When TlBi2O4Cl [P4/mmm] is calculated with HSE06, the calculated E_g is 2.4 eV.
When CNTa₃ [P3m1, No. 156] is calculated with r2SCAN, the calculated E_g is 0.0 eV.
We ran r2SCAN+rVV10 on Pb2BiO2I3 [P4mm] and found that its mean atomic volume is 28 Å3/atom.
When Hf2Cr3Fe [R-3m] (no spin) is calculated with PBE, the mean atomic volume is 15 Å3/atom.
When CaMn₂N₂ [P-3m1, No. 164] is calculated with r2SCAN, the mean atomic volume is 13 Å3/atom.
We ran PBE+U linear response on rhombohedral La2NiMnO6 [R-3] (transition: Curie) and found that its linear-response Curie–Weiss temperature Θ_CW is 392 K, its spin-wave bandwidth (linear response) is 223 meV and its spin-wave stiffness D from linear response is 191 meV Å². Experimentally, LaMn0.5Ni0.5O3 (alloy, orthorhombic, Pnma) has a Curie-Weiss temperature of 300 K.
When copper dichloride [C2/c, No. 15] is calculated with r2SCAN+rVV10, the largest local moment is 0.57 μB, the μ_0M_s is 0.00 T and the E(lowest non-FM order) − E(FM) is -3.3 meV per magnetic atom. In the lab, CuCl2 (C2/m) shows an ordered moment of 0.5 μB (for Cu, at 2 K, by neutron diffraction, on a powder).
When Al₃Hf₃Ir₂Rh [P-62m, No. 189] is calculated with r2SCAN, the formation enthalpy is -1.0 eV per atom.
We ran PBE on orthorhombic calcium titanium trioxide and found that its net magnetization is 0.0 μ_B/atom.
When Gd2O3 [Pnma] is calculated with r2SCAN, the ρ is 8.90 g/cc, the E_compound − E_competing phases is 103 meV atom⁻¹ and the energy of cohesion is 6.93 eV per atom. In the lab, Gd2O3 (Ia-3) shows a density of 7.4 g/cm³ (approximate).
When Mn₃O₁₂Ti₅ [P1, No. 1] is calculated with r2SCAN+U (remark: the magnetic order is undecided), the largest local moment is 4.14 μB, the μ_0M_s is 0.16 T and the E(lowest non-FM order) − E(FM) is -22.1 meV per magnetic atom.
When Ba2Mg14Pt3 [R-3m] is calculated with r2SCAN, the mean atomic volume is 23 Å3/atom.
When Li3Mn(CN2)N [P4/nmm] is calculated with r2SCAN+rVV10, the formation enthalpy is -0.6 eV per atom.
We ran PBE on YHfPO2 [P3m1] and found that its net magnetization is 0.0 μ_B/atom.
When sodium rhenate(VII) [Cmcm, No. 63] is calculated with r2SCAN, the net magnetization is 0.0 μ_B/atom.
When Mn₆NiSiTi₄ [P-3m1, No. 164] (double counting: fixed, kelvin: 600) is calculated with PBEsol+DMFT at 600 K with a fixed double counting, the proportion of states on the magnetic ions at the poorer edge of the DMFT band gap, defined as 0 if the gap is absent or set by a broad band is 0.0 %.